First-principles data

* CrB-type YGe: DFT-PBEsol electronic density of states near the Fermi level (within about 0.2 eV) 0.513 states/eV per atom, Fermi-surface average of vF 4.501 10⁵ m/s
* TiMoSi2, (100)-oriented slab, film thickness ~8 Å, plane indexed on the ordered lattice, Hf replacing the outermost Ti atoms: PBE+rVV10L electronic density of states near the Fermi level (within about 0.2 eV) 0.616 states/eV per atom
* Fe2O3 (R-3c): WC electronic density of states near the Fermi level (within about 0.2 eV) 0.791 states/eV per atom, spin polarization near EF -96.62 %, highest spin magnetic moment among all atomic sites 0.934 μB; vs observed: Fe2O3 (hematite, R-3c): ordered moment = 4.9 μB (for Fe, bulk)
* LaY(11-20) surface (R3m), 3.7 Å thin film: DFT-PBE electronic density of states near the Fermi level (within about 0.2 eV) 2.745 states/eV per atom
* Zn, (10-10)-oriented slab, about 11 Å thick, with lead in place of the outermost zinc: PW91+SOC electronic density of states near the Fermi level (within about 0.2 eV) 0.312 states/eV per atom
* Zr2Ni2In (P4/mbm): DFT-PBEsol electronic density of states near the Fermi level (within about 0.2 eV) 0.622 states/eV per atom
* RuIrGeSi (P4mm): DFT-PBEsol electronic density of states near the Fermi level (within about 0.2 eV) 0.469 states/eV per atom
* TaInS2(11-20) surface (P-6m2), 9.8 Å thin film: DFT-PBE electronic density of states near the Fermi level (within about 0.2 eV) 0.382 states/eV per atom
* L10 CoPt (P4/mmm): DFT-PBEsol electronic density of states near the Fermi level (within about 0.2 eV) 1.165 states/eV per atom, Fermi-surface average of vF 3.691 10⁵ m/s, spin polarization near EF -66.87 %, highest spin magnetic moment among all atomic sites 2.003 μB; vs observed: ordered moment = 1.7 μB (for Co, on a powder)
* beta-Co(111) surface, 12.0 Å thin film: DFT-PBE electronic density of states near the Fermi level (within about 0.2 eV) 0.912 states/eV per atom, spin polarization near EF -66.43 %, highest spin magnetic moment among all atomic sites 1.751 μB
* WGeSi(001) surface (C2/m), 12.1 Å thin film: DFT-PBE electronic density of states near the Fermi level (within about 0.2 eV) 0.420 states/eV per atom
* Ta2NbC3(001) surface (I4/mmm), 6.7 Å thin film: DFT-PBEsol electronic density of states near the Fermi level (within about 0.2 eV) 0.385 states/eV per atom
* Fe, (110)-oriented slab, slab thickness of about 11 Å: DFT-PBEsol (remark: doubtful) electronic density of states near the Fermi level (within about 0.2 eV) 1.837 states/eV per atom
* CuSnO2 (P4mm), nanosheet, layer number N = 1: DFT (LDA) (remark: doubtful) electronic density of states near the Fermi level (within about 0.2 eV) 0.252 states/eV per atom
* Pt2SSe3 (P2/m), nanosheet, 2-layer-thick film: optB88-vdW (remark: doubtful) electronic density of states near the Fermi level (within about 0.2 eV) 0.141 states/eV per atom
* LiAg (I41/amd): SCAN electronic density of states near the Fermi level (within about 0.2 eV) 0.311 states/eV per atom, Fermi-surface average of vF 9.047 10⁵ m/s
* TiTaSi4 (Amm2): vdW-DF-cx electronic density of states near the Fermi level (within about 0.2 eV) 0.425 states/eV per atom
* rock-salt TiN(001) surface, 4.2 Å thin film: DFT-PBE electronic density of states near the Fermi level (within about 0.2 eV) 0.569 states/eV per atom
* IrCo2Ni(110) surface (Pmmm), 6.3 Å thin film: DFT-r2SCAN (remark: not the ground state) electronic density of states near the Fermi level (within about 0.2 eV) 0.865 states/eV per atom, spin polarization near EF -59.45 %, highest spin magnetic moment among all atomic sites 2.093 μB
* NiPt (C2/m): DFT-PBE electronic density of states near the Fermi level (within about 0.2 eV) 1.465 states/eV per atom, spin polarization near EF -60.86 %, highest spin magnetic moment among all atomic sites 0.793 μB; vs observed: Ni0.5Pt0.5 (alloy, Fm-3m): ordered moment = 0.28 μB (for Ni, magnetic diffuse neutron scattering)
* Si3CGe2(100) surface (I-4m2), 7.2 Å thin film: DFT-PBE electronic density of states near the Fermi level (within about 0.2 eV) 0.246 states/eV per atom
* B2 AuZn(110) surface, 6.7 Å thin film: WC electronic density of states near the Fermi level (within about 0.2 eV) 0.386 states/eV per atom
* PdIr (R-3m): DFT-PBE electronic density of states near the Fermi level (within about 0.2 eV) 1.238 states/eV per atom, Fermi-surface average of vF 4.063 10⁵ m/s
* NiAs, (11-20)-oriented slab, about 7 Å thick, with cobalt in place of the outermost nickel: DFT-PBE electronic density of states near the Fermi level (within about 0.2 eV) 0.609 states/eV per atom